With hybrid DFT (HSE06), we obtain for yttrium metaborate (YB₃O₆) (P1̄, no. 2) a calculated min. direct gap of 7.64 eV. With hybrid DFT (HSE06), we obtain for BiFTe (P3m1, no. 156) a calculated min. direct gap of 1.66 eV and a calculated E_g (with SOC) of 0.59 eV. Calculations on magnesium tin nitride (MgSnN₂) (Pna2₁, no. 33) with HSEsol yield a calculated min. direct gap of 2.34 eV, a calculated density of 5.22 g cm⁻³ and an E_hull (compound itself excluded from the hull) of -92 meV per atom. Experimentally, MgSnN2 (alloy, Fm-3m) has a band gap of 2.3 eV. With r2SCAN+rVV10, we obtain for zirconium oxynitrate (ZrO(NO₃)₂) (R3̄, no. 148) a calculated min. direct gap of 3.78 eV. Calculations on sodium tetratungstate (Na₂W₄O₁₃) (P1̄, no. 2) with DFT (r2SCAN) yield a calculated min. direct gap of 3.57 eV. With r2SCAN+rVV10, we obtain for AgSnBr3 (Cm) a calculated min. direct gap of 2.33 eV. With r2SCAN+U, we obtain for Mo3TcO11 (Cm) a calculated min. direct gap of 0.99 eV. With HSE06+D3, we obtain for Ag₃CuSeTe (I2₁3, no. 199) a calculated min. direct gap of 0.95 eV, a calculated E_g (with SOC) of 0.84 eV and a calculated density of 8.07 g cm⁻³.